First-principles data

Hf₂ZrSnO₈ in I4̄2m by SevenNet-0 (machine-learned potential) => average volume per atom 11.6 Å^3/atom
Ni₅PtCu₁₀ in Cmmm by MACE-MPA-0 (machine-learned potential) => heat of formation 0.00 eV atom⁻¹
BaLaTi₂O₆ in P4/mmm, under 20 GPa pressure by v2-sregTM => density of states N(E) averaged over approximately E_F ± 0.2 eV 0.242 states/eV per atom
FeCo2Ni2Pt in Amm2, Amm2 order with 50% unlike pairs by DFT-r2SCAN => average volume per atom 11.8 Å^3/atom
Ca2YSe3 in P-3m1, on the lattice of Ca2YS3 by DFT (LDA) => density of states N(E) averaged over approximately E_F ± 0.2 eV 0.212 states/eV per atom
CuNi₂In in I4̄m2, lattice fixed to that of PtNi₂In by DFT-PBEsol => magnetic moment 0.00 μB/atom
TiPdGe in Pnma, [001] axis strained uniaxially by -0.5% by DFT-PBEsol (remark: doubtful: the average over energy may be far from the value at the Fermi level itself, and can even change the other way) => density of states N(E) averaged over approximately E_F ± 0.4 eV 0.467 states/eV per atom
MnNi2Mg3 in P4/mmm by DFT-HSE06 (remark: not the ground state; doubtful: it relaxed to a cell whose proportions differ from the given one's by over 8%) => magnetic moment 0.12 μB/atom
ε-NbN in P63/mmc, at 6 GPa by SCAN => average volume per atom 10.6 Å^3/atom [experiment: NbN (Fm-3m) at ambient pressure: volume = 10.52 Å³/atom (diffraction)]
Al₂B₄As₃PSb₂ in Cm by PET-OMat-S (machine-learned potential) => average volume per atom 18.3 Å^3/atom
RhAgRu6 in P2/m by DFT-PBEsol (remark: without LO-TO splitting) => highest Γ-point phonon frequency 263 cm-1
ScB₂ in Cmcm by DFT-HSE06 (remark: doubtful: it includes the strain energy of another functional's geometry) => heat of formation -0.37 eV atom⁻¹ [experiment: ScB2 (P6/mmm): formation enthalpy = -1.06 eV/atom (298 K, solute-solvent drop calorimetry)]